compound & symmetry & system & experimental value & method & calculated energy band gap [eV] \\
\hline
Ca3NiMnO6 & R-3c & - & - & r²SCAN+U & 3.0 \\
cubic Ca$_7$CdO$_8$ & Fm-3m, no. 225 & - & - & HSE06 hybrid DFT & 4.9 \\
Nb3W5 & Im-3m & - & - & r2SCAN meta-GGA & 0.0 \\
AsP & Pnma & - & P0.5As0.5 (alloy, Cmce): band gap 0.26 eV (absorption edge from polarised infrared reflection) & vdW-DF3-opt2 & 0.0 \\
trirutile manganese antimonate & - & - & MnSb2O6 (P321): band gap 1.78 eV (nanostructure, photoacoustic spectroscopy) & HSE06 hybrid DFT & 1.1 \\
hexagonal Ga$_5$O$_6$N & P6$_3$mc, no. 186 & - & - & evGW0 & 4.9 \\
rhombohedral ScAl$_7$O$_{12}$ & R-3, no. 148 & - & - & r2SCAN meta-GGA & 5.1 \\
AgAsSe & Pnma & - & - & HSE06 hybrid DFT & 0.1 \\
orthorhombic Na$_3$AlTe$_3$ & Cmce, no. 64 & start: r²SCAN & - & GW (G0W0@r²SCAN) & 4.0 \\
monoclinic Zr$_5$Ge$_3$O$_{16}$ & C2, no. 5 & - & - & HSE06 hybrid DFT & 5.7 \\
SrGeN2 & P212121 & - & - & an optimally tuned hybrid with spin-orbit coupling & 4.3 \\
tetragonal Be$_2$Ge$_3$As$_2$Te & P-4m2, no. 115 & - & - & G0W0 with spin-orbit coupling & 1.3 \\
tetragonal Cs$_2$Mg$_{24}$Te$_{25}$ & I-4m2, no. 119 & - & - & HSE06 hybrid DFT & 2.4 \\
hexagonal Mg$_{16}$TeSe$_{12}$S$_3$ & P6$_3$/mmc, no. 194 & - & - & HSE06 hybrid DFT & 3.2 \\
tetragonal Al$_3$F$_{11}$ & I4$_1$/amd, no. 141 & - & - & HSE06 hybrid DFT & 7.1 \\
orthorhombic SrYScO$_4$ & Pnma, no. 62 & - & - & HSE06 hybrid DFT & 5.2 \\